- Pa3TlO8 in P-3m1: DFT-HSE06 theoretical minimum direct energy gap 3.56 eV
- Ta2LaNaO7 in P4122: DFT-HSE06 theoretical minimum direct energy gap 3.38 eV
- Ba2MgO2F2 in I4/mmm: DFT-HSE06 theoretical minimum direct energy gap 5.15 eV, theoretical E_g (with SOC) 4.88 eV
- Sn3BeO7 in P63: DFT-r2SCAN theoretical minimum direct energy gap 2.62 eV
- ScBi2YO8 in C2/c: DFT-HSE06 theoretical minimum direct energy gap 2.43 eV, theoretical E_g (with SOC) 2.45 eV
- Sc10C4O7 in P-1: DFT-HSE06 theoretical minimum direct energy gap 1.42 eV
- SrCaO4H2 in P21/m: DFT-HSE06 theoretical minimum direct energy gap 4.84 eV, theoretical E_g (with SOC) 4.83 eV
- LuLiK2H6 in Fm-3m: DFT-HSE06 theoretical minimum direct energy gap 4.44 eV, theoretical E_g (with SOC) 3.76 eV
- ThB2O5 in P321: PBE0 theoretical minimum direct energy gap 7.23 eV, theoretical E_g (with SOC) 7.12 eV, ρ 7.71 g/cm³, energy relative to competing phases 53 meV per atom [experimental value: ThB2O5 (monoclinic, C2/m): density 5.53 g/cm³]
- Cd5ZnOHS5Cl in Pm: HSE06+D3 theoretical minimum direct energy gap 2.45 eV, theoretical E_g (with SOC) 2.43 eV, ρ 4.63 g/cm³, energy relative to competing phases 33 meV per atom
- AlCuF6 in R-3: DFT-HSE06 theoretical minimum direct energy gap 3.92 eV
- GeSi3C4 in Pmn21: r²SCAN+rVV10 theoretical minimum direct energy gap 2.92 eV
- CdOHF in Pnma: DFT-HSE06 theoretical minimum direct energy gap 3.75 eV
- cubic TiSrO3: DFT-r2SCAN theoretical minimum direct energy gap 2.63 eV [experimental value: smallest direct gap 3.75 eV (cubic perovskite)]
- SrLaZnTaO6 in Pc: DFT-HSE06 theoretical minimum direct energy gap 5.67 eV, theoretical E_g (with SOC) 5.61 eV, ρ 7.35 g/cm³, energy relative to competing phases 10 meV per atom
- PbSn3O8 in C2/c: DFT-HSE06 theoretical minimum direct energy gap 2.22 eV
- Ca6GeO8 in Fm-3m: DFT-HSE06 theoretical minimum direct energy gap 4.38 eV, ρ 3.53 g/cm³, energy relative to competing phases 72 meV per atom
- Tl2SnO3 in Cmcm: DFT-HSE06 theoretical minimum direct energy gap 2.09 eV, theoretical E_g (with SOC) 2.01 eV
- MoVZn2RbO8 in P-1: DFT-HSE06 theoretical minimum direct energy gap 4.62 eV
- Ra3Ge2Si2Se in I4cm: DFT-HSE06 theoretical minimum direct energy gap 1.26 eV, theoretical E_g (with SOC) 1.27 eV
- I-WCu2S4: HSE06+D3 theoretical minimum direct energy gap 2.66 eV, theoretical E_g (with SOC) 2.24 eV, ρ 5.17 g/cm³, energy relative to competing phases 112 meV per atom [experimental value: band gap 2.1 eV (powder, diffuse reflectance)]
- Mg2NaKH6 in R32: DFT-HSE06 theoretical minimum direct energy gap 4.28 eV
- Cd4Zn12Se15 in I-43m: DFT-HSE06 theoretical minimum direct energy gap 2.75 eV
- Cd2PO4F in C2/c: DFT-HSE06 theoretical minimum direct energy gap 4.48 eV, theoretical E_g (with SOC) 4.27 eV, ρ 5.27 g/cm³, energy relative to competing phases -45 meV per atom
- Hf5O9S in P-1: DFT-HSE06 theoretical minimum direct energy gap 2.47 eV
- RuMg2H6 in Fm-3m: DFT-HSE06 theoretical minimum direct energy gap 4.54 eV
- NiZnNa2O4 in P2/m: DFT-HSE06 theoretical minimum direct energy gap 1.30 eV
- ZrMgLa2O6 in P21/c: DFT-HSE06 theoretical minimum direct energy gap 5.98 eV, theoretical E_g (with SOC) 5.97 eV, ρ 6.16 g/cm³, energy relative to competing phases 17 meV per atom
- ZrBa2Se2S2 in Pnma: DFT-HSE06 theoretical minimum direct energy gap 2.99 eV, theoretical E_g (with SOC) 2.96 eV
- CaCdInOHS3 in R-3m: HSE06+D3 theoretical minimum direct energy gap 2.44 eV, theoretical E_g (with SOC) 2.07 eV, ρ 4.48 g/cm³, energy relative to competing phases 63 meV per atom
- Ru2CaO6 in P-31m: DFT-HSE06 theoretical minimum direct energy gap 2.52 eV, theoretical E_g (with SOC) 2.32 eV
- Sr2ZnScAsO3 in P4/nmm: DFT-r2SCAN theoretical minimum direct energy gap 1.14 eV